Calculated properties

We ran HSE06 on BaAg2SiS4 [I222, orthorhombic] (on the lattice of BaAg2SiSe4) and found that its theoretical lowest direct band-gap energy E_dir is 2.580 eV. As measured, unstrained BaAg2SiS4 (I-42m) has a smallest direct gap of 2.7 eV (powder, diffuse reflectance).
When SnPbSi2O8 [Cmmm, orthorhombic] (on the lattice of SnGeSi2O8) is calculated with sX-LDA, the theoretical energy gap is 4.1 eV.
We ran PBEsol+DMFT on HfTi2AlB [P4/mmm] and found that its largest long-lived d-shell local moment in the paramagnetic state is 0.151 Bohr magnetons, its highest instantaneous on-site magnetic moment of the d electrons is 1.595 Bohr magnetons and its mass enhancement factor is 1.155.
When Sc3CoNi2 [P4/mmm, tetragonal] is calculated with HSE06 (remark: doubtful), the volume per atom is 16 Å³/atom.
When KNaCaSn [F-43m] is calculated with TASK, the theoretical lowest direct band-gap energy E_dir is 2.317 eV.
We ran PBEsol on PtFe3 [R-3m, rhombohedral] and found that its volume per atom is 13 Å³/atom. As measured, PtFe3 (Pm-3m) has a volume of 14.49 Å³/atom (diffraction).
We ran HSE06 on Ti5Re3 [P4/mmm, tetragonal] and found that its density of electronic states g(E) within roughly 0.2 eV on either side of the Fermi level is 0.868 states/eV per atom.
We ran PET-MAD-S 1.6 (machine-learned potential) on VMo2NbC4 [Cmmm, orthorhombic] and found that its volume per atom is 10 Å³/atom.
When zinc zirconate (ZnZrO3) [R3c, rhombohedral] is calculated with MACE-MPA-0 (machine-learned potential), the volume per atom is 12 Å³/atom.
When Rb2Li2Cd2Se3S [C2] is calculated with PBEsol, the electron effective mass is 0.19 m_0.
We ran HSE06 on W2TiSi2C5 [R3m] (+2% uniaxial strain along [0001]) and found that its density of electronic states g(E) within roughly 0.2 eV on either side of the Fermi level is 0.256 states/eV per atom, its energy difference ΔE with respect to the unstrained lattice is 5.212 meV atom⁻¹ and its longitudinal stress in uniaxial tension (+) or compression (−) is 7.288 GPa.
When VCo2Zn [P4/mmm] is calculated with HSE06, the theoretical energy gap is 0.0 eV.
When Cu2Ga2Se3S [C2, monoclinic] is calculated with LDA, the volume per atom is 20 Å³/atom.
We ran HSE06 on Ba2SrCaS4 [P2/m, monoclinic] and found that its minimum first-shell distance around S is 2.963 Å and its maximum distance from S to its first-shell neighbors is 3.180 Å.
We ran HSE06 on Ba3PtAu2P3 [R32, rhombohedral] (remark: without LO-TO splitting) and found that its top zone-centre optical mode is 303 1/cm.
When Rb2TlInO4 [P2/m] is calculated with WC (remark: doubtful: it includes the strain energy of another functional's geometry), the formation energy per atom is -1.3 eV per atom.